Computed values

compound  symmetry  system  functional  remark  result  expt.
ZrTi3O8  C222  +3% biaxial strain in the (010) plane, other dimensions held  rigid-ion Morse (force field)  -  energy relative to the unstrained cell 31.21 meV/atom; mean in-plane stress, positive in tension 12.54 GPa  -
Zn2SSe  Ima2  -  PET-MAD-S 1.6 (machine-learned potential)  -  volume 21.1 Å³ per atom  -
EuMg2Bi2  P-3m1  -  DFT-PBE  -  largest spin moment on one atom 6.836 μB  -
Pd₂Ge  #194  -  DFT-PBE  -  density of states within about 0.2 eV of the Fermi level 0.597 states/eV per atom  -
BaSnN₂C₂S₂Cl₂  #6  -  DFT-PBEsol  doubtful  hole mass (harmonic mean over directions) 0.950 m_e  -
B₄NPSb₂  #160  P = 1 GPa  DFT-r2SCAN  -  density of states within about 0.2 eV of the Fermi level 0.053 states/eV per atom  -
4H-ZnS  #186  -  DFT-PBE  -  mean electron effective mass 0.17 electron masses  ZnS (phase not stated): electron mass 0.28 m_e (at Γ)
Si₃C₅  -  isolated sheet, -1.6% in-plane biaxial strain  DFT-r2SCAN  doubtful  ionization potential 4.87 eV  -
ZrS₂  #164  -  DFT (LDA)  -  volume 21.0 Å³ per atom  -
Sc2YAlO6  P-6m2  -  SevenNet-l3i5 (machine-learned potential)  -  shear modulus (Hill average) 49.22 GPa; Young's modulus (Hill average) 134.0 GPa; elastic constant C11 237.3 GPa; elastic constant C12 179.4 GPa; elastic constant C13 101.0 GPa; elastic constant C33 225.5 GPa  -
ZrSeTe  -  isolated sheet  DFT-PBE  -  work function 4.98 eV  -
B₂NSb  #156  -  DFT-PBEsol  -  density 5.556 g/cm³; mean distance to the nearest neighbour 1.778 Å; lattice constant a 3.175 Å; lattice constant c 5.387 Å; mean distance from the Sb site to its 4 nearest neighbours 2.179 Å  -
WTiCAl  #160  -  optB86b-vdW  doubtful: it includes the strain energy of another functional's geometry  formation energy -0.41 eV per atom  -
CPb3  P-4m2  -  DFT-PBE  -  formation energy 0.85 eV per atom  -
CdI₂  -  isolated sheet, +1.5% in-plane biaxial strain  PBEsol+D3  -  electron affinity 3.62 eV  -
ordered ZnS₀.₈₇₅Te₀.₁₂₅  #156  +2.4% axial strain in the [11-20] direction  MACE-MPA-0 (machine-learned potential)  -  volume 21.4 Å³ per atom  -
Tl₃AsSe₃  #160  -  GW (G₀W₀@PBE)  -  theoretical smallest direct gap 1.228 eV  band gap 1.3 eV
Mn₅NiSnGe  #38  -  MACE-MPA-0 (machine-learned potential)  -  bulk modulus 77 GPa  -
hexagonal ZnTe  #186  -  PET-OMat-S+D3(BJ) (machine-learned potential)  -  volume 28.2 Å³ per atom  volume 27.59 Å³/atom (diffraction)
HfSiC₂  #156  -  GW (G₀W₀@PBE)  -  theoretical smallest direct gap 1.633 eV  -
Ag3Cu3Sn2  Amm2  -2% biaxial strain in the (010) plane  DFT-PBE  -  volume 17.1 Å³ per atom  -
ordered Sn₀.₂₅Si₀.₇₅C  #38  -1.6% axial strain in the [100] direction  SevenNet-l3i5 (machine-learned potential)  -  lowest optical phonon at the zone centre (negative if imaginary) 149.4 cm⁻¹  -
SrZnSi₃  #107  -  DFT-PBE  -  density of states within about 0.2 eV of the Fermi level 0.313 states/eV per atom; shear modulus (Hill average) 32.28 GPa; Young's modulus (Hill average) 83.24 GPa; elastic constant C11 97.53 GPa; elastic constant C12 57.19 GPa; elastic constant C13 39.19 GPa  -
Fe₃PtNi₃  #160  biaxial ε∥ = -2.4%, (0001) plane  PET-OMat-S (machine-learned potential)  -  volume 11.7 Å³ per atom  -